Computed values

| crystal | space group | functional | minimum Grüneisen parameter of zone-center modes above 50 cm⁻¹ | Grüneisen parameter γ of the highest Γ-point mode | slope of wavenumber versus pressure for the highest mode at the Brillouin zone centre [cm⁻¹ per GPa] | ω_max(Γ) without LO-TO splitting [cm^-1] | Raman pressure coefficient ∂ω/∂p (highest-frequency Raman line) [cm⁻¹ per GPa] | bulk modulus B under hydrostatic conditions [GPa] | measured |
|---|---|---|---|---|---|---|---|---|---|
| SrGe2 | I4_1/amd, #141 | r2SCAN | 0.93 | 2.22 | 11.15 | 232 | 11.15 | 46 | - |
| anticotunnite Mg2Si | - | r2SCAN | 0.94 | 1.52 | 8.80 | 348 | 8.80 | 60 | Mg2Si (Fm-3m): highest zone-centre phonon 267 cm⁻¹ (at 300 K) |
| chalcopyrite AlCuS2 | - | r2SCAN | -0.05 | 1.40 | 7.03 | 442 | 7.03 | 88 | highest zone-centre phonon 446 cm⁻¹ (single crystal, 300 K, Raman scattering) |